Computed values

GaSc$_{2}$YN$_{4}$ (P1), P1-type order, 54% pairs of dissimilar atoms; GGA-PBEsol (remark: doubtful: it relaxed to a cell whose proportions differ from the given one's by over 8%); volume per atom 12 Å³ per atom
Hg2ZnO3 (Cmc21); GGA-PBEsol (remark: doubtful); polycrystalline transverse sound velocity 1.119 km s⁻¹; Debye temperature from elastic wave velocities 152.6 K
monteponite (CdO), +2.25% [001] uniaxial strain; PET-OMAD-S (machine-learned potential) (remark: without LO-TO splitting); ω$_{max}$(Γ) 281 1/cm; vs experiment: unstrained CdO (rocksalt, Fm-3m): highest zone-centre phonon = 262 cm⁻¹ (infrared measurements)
Nb$_{3}$HfSi$_{2}$Ge$_{2}$ (Pm), sheared by +1.2% between the [001] and [010] axes; MACE-MPA-0 (machine-learned potential); energy difference ΔE with respect to the unstrained lattice 0.945 meV/atom; shear stress 1.532 GPa
Pt$_{4}$RhNi$_{3}$ (I4/mmm); GGA-PBEsol; formation energy from the elements -0.1 eV atom⁻¹
Co$_{2}$Np (Fd$\bar{3}$m), (001) in-plane biaxial strain of +1.5%; GGA-PBEsol; volume per atom 13 Å³ per atom; vs experiment: unstrained Co2Np (Fd-3m): volume = 14.56 Å³/atom (diffraction)
ordered CdSe$_{0.5}$S$_{0.5}$ (Pmc2$_{1}$); rSCAN; energy at which optical absorption first reaches 10 per micrometre 3.029 eV; optical reflectivity at a wavelength of 589 nm 20.12 %; refractive index at 589 nm 2.598; optical extinction coefficient at a wavelength of 589 nm 0.253; refractive index at 193 nm 2.415; optical extinction coefficient at a wavelength of 193 nm 1.423; vs experiment: CdSe0.5S0.5 (alloy, P63mc): refractive index = 2.35 (film, transmission)
COS (R3m), under 2 GPa; HSEsol; calculated VBM–CBM gap 5.7 eV
CrCs$_{2}$OBr$_{5}$ (I4mm); ωB97X; maximum spin magnetic moment on a single atom 1.768 μ_B
GaInSc$_{2}$O$_{6}$ (R3), R3-type order, 67% pairs of dissimilar atoms; r2SCAN meta-GGA; ΔE relative to the R$\bar{3}$ ordered structure (67% unlike pairs) -3.478 meV/atom
LaCaPTe (R3m); AM05+U; volume per atom 29 Å³ per atom
Al$_{5}$PAs$_{2}$Sb$_{2}$ (I$\bar{4}$m2); M11-L; m$_{e}$* 0.28 mₑ